Simulation summary

tetragonal tetraiodomethane (CI4) (I-42m) (uniaxial strain ε = -1.6% along [110]) was studied in HSE06+D3, where its calculated smallest valence-to-conduction band gap at the same k-point equals 2.196 eV.

hexagonal VCrGaC (P6_3mc) was studied in GGA-PBEsol, where its DOS within ~0.4 eV of E_F equals 0.746 states/eV per atom.

Co2WSi3 (P-4m2) was studied in HSE06 hybrid DFT, where its calculated band gap equals 0.62 eV.

trigonal VSn4S8Se2 (P3m1) was studied in r2SCAN meta-GGA, where its net magnetic moment μ equals 0.07 μB per atom.

NiAg3 (P63/mmc) was studied in EAM (force field), where its C44 equals 27.09 GPa, its ν_H equals 0.360, its polycrystalline longitudinal elastic wave velocity v_l equals 4.011 km s⁻¹, its v_t (polycrystal) equals 1.876 km s⁻¹ and its Debye characteristic temperature from elastic data equals 249.9 K.

tetragonal argentous oxide (Ag2O) (P4_2/mnm) was studied in GGA-PBEsol, where its mean atomic volume equals 15.3 A^3/atom. As measured, Ag2O (Pn-3m) has a volume of 17.98 Å³/atom (diffraction).

Within r²SCAN+D3(BJ), trigonal Ga5Al3Se5S3 (P3m1) is found to have a cell length a of 3.681 Å, a lattice parameter c of 31.93 Å, a mass per unit volume of 4.080 g/cm³, an average nearest-neighbor distance ⟨d_NN⟩ of 2.401 Å, a shortest center-to-vertex distance in the Al coordination polyhedron of 2.337 Å and a longest Al bond length in the first coordination shell of 2.572 Å.

Within HSE06 hybrid DFT, In2Al3NP4 (R3m) is found to have a mean atomic volume of 20.2 A^3/atom.

C18H10Se2 (P21/c) was studied in r²SCAN+D4 (remark: without LO-TO splitting), where its highest phonon wavenumber at q = 0 (without LO–TO splitting) equals 3203 1/cm.

Within MACE-MPA-0 (machine-learned potential), rock-salt NbC (Fm-3m) (-0.8% biaxial strain in the (110) plane) is found to have a mean atomic volume of 11.3 A^3/atom. As measured, unstrained NbC (Fm-3m) has a volume of 11.16 Å³/atom (diffraction).

Within HSE06 hybrid DFT, hexagonal Ni3Sb (P6_3/mmc) (10 GPa) is found to have a DOS within ~0.2 eV of E_F of 0.478 states/eV per atom.

H-phase Ti2AlC (+1.5% isotropic strain within the (10-10) plane) was studied in SevenNet-l3i5 (machine-learned potential), where its E(ε) − E(0) equals 4.915 meV atom⁻¹ and its direction-averaged in-plane stress σ_ip (positive for tension) equals 3.660 GPa.

hexagonal KSrSb (P6_3/mmc) was studied in HSE06 hybrid DFT, where its mean atomic volume equals 35.4 A^3/atom.

Within GGA-PBEsol, orthorhombic ScB3N4 (Amm2) is found to have a CBM effective mass of 0.81 m_e.

Within MEAM (force field), tetragonal Mn4Ni5 (I4/mmm) (-1.5% isotropic strain within the (001) plane) (remark: not the ground state) is found to have an E(ε) − E(0) of 3.182 meV atom⁻¹ and a direction-averaged in-plane stress σ_ip (positive for tension) of -3.010 GPa.

Within PET-OMat-S (machine-learned potential), hexagonal Ta2Ir3Co3 (P-6m2) is found to have a formation energy from the elements of -0.44 eV/atom.